Pt2Te3 in R-3m by r2SCAN+rVV10 => formation enthalpy -0.4 eV atom⁻¹
vanadium diantimonide (VSb2) in I4/mcm by DFT-r2SCAN => largest local moment 2.14 μB, magnetic polarization J 0.00 T, magnitude of the spin polarization at the Fermi level 0.00 %, min(E_non-FM) − E_FM -68 meV per magnetic atom
Ho2O2Se in P-3m1 by r2SCAN+rVV10 => G 73 GPa, Young's modulus 185 GPa
L21 Fe2VSi by DFT-r2SCAN => G 131 GPa, Young's modulus 325 GPa
Mg2Mn2Ta2O9 in P-3c1 by DFT-r2SCAN => atomic volume 11 A^3/atom
Rb2Sc2B2TeO10 in P21/c by DFT-r2SCAN => theoretical direct gap E_g^dir 3.93 eV
MnTi16Sn3O40 in P1 by DFT-r2SCAN => G 103 GPa, Young's modulus 262 GPa
CaFe2O4-type strontium yttrium oxide by G0W0@r2SCAN => bandgap calculated with G0W0 6.07 eV; vs expt.: band gap 6.1 eV (vacuum-ultraviolet reflectance)
Ba4Nb2O9 in P-62m by DFT-r2SCAN => self-trapping energy E_ST for electrons 0.52 eV, self-trapped electron level depth 1.60 eV, electron self-trapping energy at a metal or metalloid site 0.52 eV
Ta24NbW7 in Fm-3m, dilute Nb solute by DFT-r2SCAN (remark: with the Nb on Ta) => dopant heat of solution ΔH_sol -0.06 eV, enthalpy of solution of the dopant at saturation -0.06 eV, solute misfit volume ΔV -0.1 Å³
Sm2MgSe4 in Fd-3m, (100) surface by r2SCAN+rVV10 => γ_surf 0.6 J m-2
TaNi6Ga in P4/mmm by DFT-r2SCAN => K_0 223 GPa
HfNb4Sb4 in I4/m, (120) surface by DFT-PBEsol => γ_surf 1.2 J m-2
MoBe16Sn7Ge8As32 in P-4 by DFT-HSE06 => theoretical E_gap 1.2 eV
Cd2Sn2SbP3 in C2 by DFT-HSE06 => magnetic moment per atom 0.0 μ_B/atom
CsGaSe2-mC16 in C2/c by r2SCAN+rVV10 => atomic volume 33 A^3/atom